r2SCAN gives barium gold germanide (Ba<sub>3</sub>Au<sub>4</sub>Ge<sub>2</sub>) (space group C2/m) a L* of 79, a color coordinate a* of -5, a b* of 17 and a C*<sub>ab</sub> of 17.

r2SCAN+U+rVV10 predicts that francium nickel bromide (Fr<sub>2</sub>NiBr<sub>5</sub>) (space group I4mm) has a cell volume per atom of 37.5 Å³ per atom.

r2SCAN gives LiYb(CO<sub>3</sub>)<sub>2</sub> (space group C2/c) a hole eff. mass (7° from a) of 2.5 mₑ, a m<sub>h</sub>* (∥ b) of 4.3 mₑ and a m<sub>h</sub> at 7° to the (001) plane normal of 6.1 mₑ.

r2SCAN predicts that titanium palladium phosphide (TiPdP) (space group Pnma) has an elastic tensor component C<sub>11</sub> of 229 GPa, an elastic tensor component C<sub>12</sub> of 141 GPa, an elastic tensor component C<sub>13</sub> of 124 GPa, an elastic tensor component C<sub>22</sub> of 219 GPa, an elastic tensor component C<sub>23</sub> of 137 GPa and an elastic tensor component C<sub>33</sub> of 292 GPa.

Experimentally, Nd3Rh4Sn13 (Pm-3n) has a volume of 22.64 Å³/atom (diffraction). r2SCAN predicts that Remeika phase Nd<sub>3</sub>Rh<sub>4</sub>Sn<sub>13</sub> has a cell volume per atom of 23.2 Å³ per atom.

r2SCAN predicts that Y<sub>2</sub>MgHf intermetallic (space group P4/mmm) has a reflectivity (450 nm) of 56 %, a reflectivity (550 nm) of 57 %, a reflectivity (633 nm) of 56 % and a reflectivity (650 nm) of 55 %.

r2SCAN predicts that yttrium iridium germanide (Y<sub>2</sub>Ir<sub>3</sub>Ge) (space group R-3m) has a plasma frequency of 4.42 eV, a Fermi-surface rms average of v<sub>F</sub> of 4.75 ×10⁵ m/s, a ρ·λ of 12.7 ×10⁻¹⁶ Ω m², a smallest principal plasma frequency of 3.72 eV, a maximum plasma frequency of 5.56 eV and a product of resistivity and electron mean free path along the most favourable axis of 8.33 ×10⁻¹⁶ Ω m².

r2SCAN gives MgAg<sub>3</sub>ZnAl intermetallic (space group Cmcm) a principal EFG component V<sub>zz</sub> at the Mg site of 0.22 ×10²¹ V/m², a η<sub>Q</sub>(Mg) of 0.18, a size of the Mg NMR quadrupolar coupling C<sub>Q</sub> of 1.06 MHz, a highest-frequency Mg NQR line of 0.316 MHz, a principal EFG component V<sub>zz</sub> at the Zn site of -0.76 ×10²¹ V/m² and a η<sub>Q</sub>(Zn) of 0.47.

r2SCAN shifted to the HSE06 gap predicts that Bi2CrO6 (space group Aea2) has a n (E ∥ a, λ = 589 nm) of 2.68, a RI at 589 nm (along b) of 2.90 and a refractive index n<sub>c</sub> at 589 nm of 2.69.

r2SCAN gives CrFeIr2 (space group Pmmm) a largest magnetic moment from the spin density integrated over an atomic sphere of 3.11 Bohr magnetons.

r2SCAN predicts that CaAgSn<sub>2</sub> intermetallic (space group Cmcm) has a volume-normalised absorption cross-section of a small spherical particle in water over 400–700 nm of 17 μm²/μm³ and a volume-normalised absorption cross-section of a small spherical particle in water over 700–1350 nm of 6.0 μm²/μm³.

r2SCAN+rVV10 predicts that cesium strontium bismuth antimonide (Cs<sub>2</sub>Sr<sub>2</sub>BiSb) (space group P4mm) has an average atomic basin volume of cesium from Bader analysis of 46.8 Å3, an average atomic basin volume of strontium from Bader analysis of 23.8 Å3, an average atomic basin volume of bismuth from Bader analysis of 72.7 Å3 and an average atomic basin volume of antimony from Bader analysis of 70.7 Å3.

r2SCAN gives strontium copper indium nitride (Sr<sub>8</sub>Cu<sub>3</sub>In<sub>4</sub>N<sub>5</sub>) (space group Immm) an ε<sub>2</sub>^inter(0.5 eV) of 2.1, an ε<sub>2</sub>^inter(0.75 eV) of 1.2, an ε<sub>2</sub>^inter(1 eV) of 2.0, an ε<sub>2</sub>^inter(1.25 eV) of 3.8, an ε<sub>2</sub>^inter(1.5 eV) of 15 and an ε<sub>2</sub>^inter(2 eV) of 12.

r2SCAN gives Na<sub>2</sub>CeO<sub>3</sub> (sodium cerate) (space group C2/m) an energy separation between the two highest valence bands of 0.01 eV.

r2SCAN+U predicts that Fe<sub>5</sub>Sn(PO<sub>4</sub>)<sub>6</sub> (space group R3) has a K/G of 3.17, a longitudinal sound velocity of 7.56 km/s, a transverse speed of sound of 3.56 km/s, a Debye-averaged speed of sound of 4.01 km/s, a T<sub>D</sub> of 519 K and a theoretical minimum κ<sub>L</sub> of 1.5 W/m·K.

r2SCAN gives gadolinium cobalt boride (GdCo<sub>12</sub>B<sub>6</sub>) (space group R-3m) an electronic DOS at the Fermi energy of 0.58 per eV per atom.

r2SCAN gives tantalum niobium sulfide (TaNb<sub>4</sub>S<sub>8</sub>) (space group P6<sub>3</sub>/mmc) a Ta 5d contribution to N(E<sub>F</sub>) in states per eV per Ta atom of 1.79, a Nb 4d contribution to N(E<sub>F</sub>) in states per eV per Nb atom of 0.22 and a S 3p contribution to N(E<sub>F</sub>) in states per eV per S atom of 0.060.

r2SCAN+U gives Rb4La3PuO8 (space group R-3m) a μ<sub>0M</sub> of 0.19 T.

r2SCAN predicts that Pd<sub>3</sub>Pt<sub>2</sub>Zn<sub>3</sub> intermetallic (space group Immm) has a NN Pt–Zn separation of 2.58 Å and a NN Pd–Zn separation of 2.62 Å.

r2SCAN+U predicts that KTl2NpBr6 (space group P21/c) has an E above hull of 24 meV/atom and a theoretical density of 5.17 g/cm3.

r2SCAN predicts that palladium copper silicide (Pd<sub>2</sub>CuSi<sub>4</sub>) (space group R-3m) has a modulus of rigidity of 37.3 GPa, an elastic modulus of 103 GPa, a ν of 0.38, a theoretical density of 6.08 g/cm3, a K of 141 GPa and a universal elastic anisotropy (A<sub>U</sub>) of 1.5.

r2SCAN+rVV10 gives cesium iron chromium sulfide (Cs<sub>2</sub>FeCrS<sub>4</sub>) (space group Fddd) an elastic tensor component C<sub>11</sub> of 66.7 GPa, an elastic tensor component C<sub>12</sub> of 15.6 GPa, an elastic tensor component C<sub>13</sub> of 8.3 GPa, an elastic tensor component C<sub>22</sub> of 26.8 GPa, an elastic tensor component C<sub>23</sub> of 14.0 GPa and an elastic tensor component C<sub>33</sub> of 29.1 GPa.

r2SCAN+SOC predicts that CuInSb<sub>2</sub>S<sub>5</sub> (space group Cmc2<sub>1</sub>) has a r2SCAN-calculated gap including spin-orbit effects of 0.71 eV.

HSE06 predicts that rubidium cerium magnesium bromide (RbCeMgBr<sub>6</sub>) (space group P-31c) has a computed energy band gap of 4.81 eV.